Simulation summary

crystal & symmetry & case & functional & remark & result & experimental value \\
\hline
Ag$_{2}$Mg$_{2}$CO & R3m & - & DFT-PBE & - & density of electronic states g(E) within roughly 0.2 eV on either side of the Fermi level 0.233 states/eV per atom & - \\
GeSi$_{3}$O$_{8}$ & P2/m & - & GW (G₀W₀@PBE) & - & theoretical minimum direct band gap 6.358 eV & - \\
NbCrC & P3m1 & - & DFT-PBEsol & without LO-TO splitting & maximum zone-center phonon frequency (no LO-TO splitting) 670 1/cm & - \\
AgSbTeSe & R3m & - & DFT-PBEsol & - & mean Fermi velocity ⟨v$_{F}$⟩ 5.885 10⁵ m/s & - \\
Cd$_{2}$HgZn$_{2}$S$_{5}$ & Cm & - & PW91 & doubtful: it includes the strain energy of another functional's geometry & E$_{form}$ -0.63 eV per atom & - \\
Fe$_{2}$Co$_{3}$Au$_{3}$ & P4mm & - & EAM (force field) & doubtful: it relaxed to a cell whose proportions differ from the given one's by over 8% & elastic stiffness coefficient c$_{44}$ 83.97 GPa; ν (Hill average) 0.384; speed of sound (longitudinal, polycrystalline) 4.099 km/s; transverse wave speed c$_{T}$ in a polycrystalline solid 1.780 km/s; θ$_{D}$ from elastic constants 252.5 K & - \\
ZrSiS & P4/nmm & -1% biaxial strain parallel to (001) & DFT (LDA) & - & theoretical band gap 0.00 eV & unstrained ZrSiS (tetragonal layered, P4/nmm): band gap = 0 eV (metallic, no gap) \\
Mg$_{5}$ZnO$_{6}$ & C2/m & under +3% shear between [001] and [010] & PET-OMAD-S (machine-learned potential) & - & strain energy 2.274 meV atom⁻¹; tangential stress 2.567 GPa & - \\
PtSe2 & - & sheet, on the lattice of PtS2 & HSE06@PBE & - & theoretical minimum direct band gap 1.962 eV & - \\
cubic RbCdF$_{3}$ & Pm$\bar{3}$m & under +2.25% shear between [001] and [110] & PBE+SOC & doubtful & hole eff. mass (directional harmonic avg.) 1.047 m_0 & - \\
Sr2Sn2As3Cl3 & Cm & -2.25% biaxial strain in the (100) plane, other dimensions held & rev-vdW-DF2 & - & mean nearest-neighbour distance 2.809 Å; min. Sr–1NN distance 2.808 Å; distance from strontium to the furthest atom in its first coordination sphere 3.245 Å & - \\
AgGaS$_{2}$ & R3m & - & DFT-PBE & - & density ρ 5.123 g cm⁻³; mean nearest-neighbour distance 2.456 Å; unit-cell edge length a 3.618 Å; lattice parameter c 20.74 Å; shortest Ag–X distance (X any atom) 2.419 Å & AgGaS2 (chalcopyrite, I-42d): density = 4.72 g/cm³ (X-ray) \\
Sr$_{2}$BN$_{2}$Br & R$\bar{3}$m & -2% biaxial strain parallel to (0001) & DFT-PBEsol & - & lowest zone-centre optic mode frequency (negative when imaginary) 54.02 1/cm; mean high-frequency relative permittivity 3.740; directionally averaged long-wavelength refractive index 1.934; double refraction (n$_{e}$ − n$_{o}$) 0.099 & - \\
PdCuAl$_{4}$ & P4/mmm & - & DFT-PBE & - & E$_{form}$ -0.26 eV per atom & - \\
TiW & Pm-3m & +2.4% uniaxial strain along [111], other dimensions held & DFT (r2SCAN) & - & density of electronic states g(E) within roughly 0.2 eV on either side of the Fermi level 1.652 states/eV per atom; mean Fermi velocity ⟨v$_{F}$⟩ 4.487 10⁵ m/s; strain energy 7.556 meV atom⁻¹; σ (uniaxial, tension positive) 6.452 GPa & - \\
beta-Si$_{3}$N$_{4}$ & P6$_{3}$/m & external pressure of 3 GPa & optB88-vdW & - & theoretical band gap 4.37 eV & Si3N4 (amorphous) at ambient pressure: band gap = 5.0 eV (298 K) \\
PbZrS$_{3}$ & Pnma & - & PET-OMAD-S (machine-learned potential) & - & volume 23.2 Å^3/atom & volume = 23.63 Å³/atom (diffraction) \\
VSn$_{2}$ & Fddd & - & DFT (r2SCAN) & - & density of electronic states g(E) within roughly 0.4 eV on either side of the Fermi level 0.636 states/eV per atom & - \\
GaAlAsP & Cm & +3% [100] uniaxial strain, lateral dimensions fixed & PET-OMat-S (machine-learned potential) & - & strain energy 8.126 meV atom⁻¹; σ (uniaxial, tension positive) 3.829 GPa & - \\
PtNi$_{2}$ & Immm & - & MEAM (force field) & - & volume 12.3 Å^3/atom & - \\
V$_{2}$Al & P4$_{2}$/mnm & -2.4% biaxial strain parallel to (001) & DFT (r2SCAN) & - & density of electronic states g(E) within roughly 0.4 eV on either side of the Fermi level 0.837 states/eV per atom; strain energy 16.31 meV atom⁻¹; half-trace of the in-plane stress tensor (compression negative) -8.198 GPa & - \\
Ge$_{8}$Se$_{3}$Te$_{5}$ & Cm & - & DFT (r2SCAN) & - & volume 26.3 Å^3/atom & - \\
MgAl$_{2}$ZrO$_{6}$ & P4/mmm & - & SCAN & - & hole eff. mass (directional harmonic avg.) 1.748 m_0 & - \\
AuLiGa & F$\bar{4}$3m & in the AuZnGa lattice & DFT-PBEsol & - & density of electronic states g(E) within roughly 0.2 eV on either side of the Fermi level 0.430 states/eV per atom; mean Fermi velocity ⟨v$_{F}$⟩ 8.743 10⁵ m/s; Hill shear modulus 4.58 GPa; Young's modulus E in the Hill approximation 13.42 GPa; elastic stiffness coefficient c$_{11}$ 69.20 GPa; elastic stiffness coefficient c$_{12}$ 59.60 GPa & - \\